Crystal & Space group & Case & Functional & Remark & Result & observed \\
\hline
ordered Sn₀.₂Ge₀.₈ & R3m & (010) plane strained biaxially by -1.2% & MACE-MPA-0 (machine-learned potential) & - & elastic strain energy 2.827 meV atom⁻¹; mean in-plane stress (negative in compression) -1.485 GPa & - \\
Ag₂AlSn & P6̄m2 & - & SCAN & doubtful & density of electronic states g(E) within roughly 0.2 eV on either side of the Fermi level 0.283 states/eV per atom & - \\
SnSrFeBiO6 & F-43m & - & CHGNet 0.3.0 (machine-learned potential) & not the ground state & average volume per atom 13.8 Å³/atom & - \\
AlO₆Y₃ & Cm & (001) plane strained biaxially by -1.2% & DFT-PBEsol & - & longest Y–neighbour distance in the first coordination sphere 2.463 Å; out-of-plane strain normal to (001) 0.608 % & - \\
bct Si & I4/mmm & - & DFT-PBE & without LO-TO splitting & highest Γ-point phonon frequency 523 cm⁻¹ & Si (diamond cubic, Fd-3m): highest zone-centre phonon 520 cm⁻¹ (single crystal, micro-Raman) \\
GaSb & P63/mmc & - & DFT-HSE06 & - & theoretical Eg 0.00 eV & GaSb (sphalerite, F-43m): band gap 0.72 eV \\
CdPbSeTe & R3m & (0001) plane strained biaxially by -0.5% & RPBE & - & theoretical lowest direct bandgap 0.899 eV & - \\
ordered Ge₀.₂Si₀.₈C & R3m & - & SevenNet-0 (machine-learned potential) & - & formation energy per atom -0.14 eV atom⁻¹ & - \\
ordered Ge₀.₅Si₀.₅O₂ & Cmmm & - & DFT-PBE & - & longest Ge–neighbour distance in the first coordination sphere 1.955 Å & - \\
NaMgF₃ (sodium magnesium fluoride) & Pm3̄m & - & DFT-PBEsol & - & average high-frequency dielectric constant 1.961; directionally averaged long-wavelength refractive index 1.400; Δn (ne − no) 0.000 & NaMgF3 (Pnma): refractive index 1.364 (at 589 nm, 298 K, mean refractive index in sodium light); NaMgF3 (neighborite, Pnma): size of the birefringence 0.003 (at 589 nm) \\
PtS₃Se₃Sn₂ & - & two-dimensional crystal & PBE0@PBE & - & theoretical lowest direct bandgap 2.566 eV & - \\
Nb3Ti2Si3 & P63/mcm & - & DFT-PBEsol & - & density of electronic states g(E) within roughly 0.4 eV on either side of the Fermi level 0.880 states/eV per atom & - \\
Co₈IrRh & P3m1 & (0001) plane strained biaxially by +0.75% & DFT-PBE & - & net spin moment 1.42 μB per atom & - \\
AlBNP & P6̄m2 & [11̄00]–[112̄0] shear strain: +4.5% & HSE06@PBE & - & theoretical lowest direct bandgap 1.684 eV & - \\
wurtzite copper(I) chloride & P6₃mc & - & DFT-PBEsol & - & softest optical mode frequency at q = 0 (negative if unstable) 39.91 cm⁻¹ & - \\
GeO₈Si₂Sn & P3 & (0001) plane strained biaxially by +2.4% & DFT-r2SCAN & - & harmonic average of the effective mass of holes over crystal directions 2.588 m_0; elastic strain energy 2.911 meV atom⁻¹; mean in-plane stress (negative in compression) 1.311 GPa & - \\
Ag₃Bi₂In₃ & Pm & (001) plane strained biaxially by +2% & DFT-r2SCAN & doubtful & longest Ag–neighbour distance in the first coordination sphere 3.476 Å & - \\
Bi3V3N8 & Pm & - & PET-OMat-S (machine-learned potential) & - & modulus of rigidity (Hill average) 21.48 GPa; modulus of elasticity (Hill average) 56.97 GPa; Poisson's ratio νH in the Hill approximation 0.326; speed of sound (longitudinal, polycrystalline) 3.587 km/s; polycrystalline transverse sound velocity 1.822 km/s; elastic-constant Debye temperature TD 239.5 K & - \\
CuAu-ordered In₀.₅Ga₀.₅Sb & P4̄m2 & uniaxial strain ∥ [100]: +1.2% & MACE-MPA-0 (machine-learned potential) & - & softest optical mode frequency at q = 0 (negative if unstable) 50.76 cm⁻¹ & - \\
LuNi4P2 & P42/mnm & - & SCAN & - & density of electronic states g(E) within roughly 0.4 eV on either side of the Fermi level 0.646 states/eV per atom & - \\
MoVS4 & P-6m2 & - & rev-vdW-DF2 & - & density of electronic states g(E) within roughly 0.2 eV on either side of the Fermi level 0.335 states/eV per atom; DOS spin polarization near EF -34.67 %; largest single-site spin moment (m_max) 0.678 μB & - \\
W2MoReS8 & Imm2 & -3.6% uniaxial strain along [100] & DFT-r2SCAN & - & density of electronic states g(E) within roughly 0.4 eV on either side of the Fermi level 0.196 states/eV per atom & - \\
CrN₂Nb & P6̄m2 & ferromagnetic & DFT-PBEsol & - & density of electronic states g(E) within roughly 0.4 eV on either side of the Fermi level 0.599 states/eV per atom; largest single-site spin moment (m_max) 0.461 μB & - \\
Au₃Cu & Pm3̄m & uniaxial strain ∥ [001]: -1% & DFT (LDA) & doubtful & density of electronic states g(E) within roughly 0.2 eV on either side of the Fermi level 0.307 states/eV per atom & - \\